Calculated properties

Q: What does HSE06@PBE give for the (100) surface of InGaN2 in Pmn21 (8.4 Å film)?
A: The calculated band-gap energy is 1.9 eV.
In the lab, In0.5Ga0.5N (alloy, wurtzite, P63mc) shows a band gap of 1.75 eV (film, 295 K, optical absorption).

Task: estimate the DFT-HSE06 result for YSc2GaN4 in I4/mmm.
Answer: calculated band-gap energy 1.5 eV